First-principles data

indium(I) iodide [Cmcm, #63], at the r2SCAN+rVV10 geometry
functional: evGW0
calculated band gap: 2.00 eV

α-calcium hydride
functional: HSE06+D3
calculated smallest valence-to-conduction band separation at the same k-point: 4.91 eV

AgAuTe4 [P2/c]
functional: HSE06 hybrid DFT
C33: 74.4 GPa
C44: 14.3 GPa
C66: 22.4 GPa

terbium phosphate [I4₁/amd, #141]
functional: SCAN
cell volume per atom: 11.9 Å^3/atom
lab value: volume 12.19 Å³/atom (diffraction)

triniobium octabromide [R-3m, #166]
functional: r2SCAN+rVV10
remark: without LO-TO splitting
top zone-centre optical mode: 308 cm-1
lab value: highest zone-centre phonon 310 cm⁻¹ (300 K, polarized Raman scattering)

tetraindium tritelluride [Pnnm, #58]
functional: revPBE+D3
enthalpy of formation: -0.24 eV per atom
lab value: formation enthalpy -235.5 kJ/mol (powder, 298.15 K, bomb calorimetry of the reaction with Te to InTe)

Mn₃O₈Ta₂ [I4₁/a, #88]
functional: r2SCAN+rVV10
lattice parameter a: 11.187 angstrom
cell length c: 9.768 angstrom
lab value: a = 11.213, c = 9.772 Å (tetragonal anion-deficient fluorite-related, single crystal, 100 K, single-crystal XRD)

alpha-Li2IrO3 [C2/m]
functional: vdW-DF2, Reuss's bound, as under hydrostatic pressure
compression modulus: 103 GPa
lab value: bulk modulus 106 GPa (single crystal, synchrotron single-crystal XRD to 3.8 GPa)

defect chalcopyrite HgIn2Te4 [I-4]
functional: vdW-DF2
lattice parameter a: 6.595 angstrom
cell length c: 13.081 angstrom
lab value: a = 6.186, c = 12.37 Å (defect chalcopyrite, 298 K, structure assignment marked uncertain)

rhombohedral potassium iodate
functional: PBE0
calculated band gap: 4.66 eV
lab value: KIO3 (P1): optical gap 4.02 eV (single crystal, 298 K, optical absorption edge)

Ba₂HgS₅ [Pnma, #62], at the r2SCAN+rVV10 geometry
functional: DD-RSH-CAM with spin-orbit coupling
calculated band gap: 3.32 eV

B1 cesium hydride
functional: r2SCAN+rVV10, Reuss's bound at 300 K
compression modulus: 9 GPa
lab value: bulk modulus 8 GPa (powder, high-pressure X-ray diffraction)

A15 IrTi₃
functional: DFT (PBE)
spin contribution to the Ti magnetic moment: 0.00 μB

B11 AgZr [P4/nmm, #129]
functional: HSE06+D3
cell volume per atom: 19.0 Å^3/atom
lab value: volume 19.85 Å³/atom (diffraction)

nickel orthotellurate [R3, #146]
functional: vdW-DF3-opt2
cell volume per atom: 10.4 Å^3/atom
lab value: volume 10.37 Å³/atom (292 K, diffraction)

MoOCl2 [C2/m]
functional: r2SCAN+D3
cell volume per atom: 19.1 Å^3/atom

beta-Bi₂Mo₂O₉
functional: DFT (PBE)
calculated band gap: 2.82 eV
lab value: optical gap 2.7 eV (direct transition assumed, diffuse reflectance Tauc plot)

potassium magnesium carbonate [R-3m, #166]
functional: vdW-DF2
enthalpy of formation: -2.09 eV per atom

RbOs2O6 [Fd-3m]
functional: BEEF-vdW
spin contribution to the Os magnetic moment: 0.00 μB

cerium phosphate [P2₁/c, #14]
functional: PBE0
spin contribution to the Ce magnetic moment: 0.95 μB

CsCl-type IrY
functional: r2SCAN+D4
lattice parameter a: 3.406 angstrom
lab value: a = 3.4 Å (diffraction)

green phase BaCuHo₂O₅
functional: DFT (PBE)
cell volume per atom: 13.8 Å^3/atom
lab value: volume 13.67 Å³/atom (diffraction)

face-centered cubic rhodium
functional: optB86b-vdW
C33: 439 GPa
C44: 196 GPa
C66: 196 GPa
lab value: C44 184 GPa (single crystal)

AsK₃Se₁₁Ta₂ [Cc, #9], at the r2SCAN+rVV10 geometry
functional: G₀W₀@r2SCAN, plus r2SCAN's shift by spin-orbit coupling
calculated smallest valence-to-conduction band separation at the same k-point: 2.33 eV

α-magnesium orthosilicate, r²SCAN-relaxed geometry
functional: r2SCANh
calculated smallest valence-to-conduction band separation at the same k-point: 6.55 eV
lab value: band gap 8.4 eV (forsterite, single crystal)

lithium thiogallate [Pna2₁, #33]
functional: r2SCAN+D3
lattice parameter a: 6.492 angstrom
lattice constant b: 7.807 angstrom
cell length c: 6.203 angstrom
lab value: a = 6.516, b = 7.864, c = 6.221 Å (powder X-ray diffraction, on the paper's own axes)

RuB2-type osmium diboride
functional: DFT-LDA
cell volume per atom: 8.9 Å^3/atom
lab value: volume 9.14 Å³/atom (diffraction)

cubic titanium tetrabromide
functional: rVV10
calculated band gap: 2.50 eV

cryolite (sodium hexafluoroaluminate), r2SCAN-D4 optimized structure
functional: r2SCAN meta-GGA
remark: of the electrons alone, at long wavelengths
optical refractive index: 1.36
optical birefringence: 0.00149
lab value: refractive index 1.338, size of the birefringence 0.001 (cryolite, monoclinic, at 589 nm, maximum birefringence)

chromium(II) chloride [Pnnm, #58]
functional: optB88-vdW
remark: in its own antiferromagnetic order
net spin moment: 0.00 μB/atom

γ-germanium nitride [Fd-3m, #227]
functional: PBE0
C33: 421 GPa
C44: 248 GPa
C66: 248 GPa

chalcopyrite copper gallium sulfide
functional: r2SCAN+D4
lattice parameter a: 5.296 angstrom
cell length c: 10.466 angstrom
lab value: a = 5.349, c = 10.47 Å (chalcopyrite)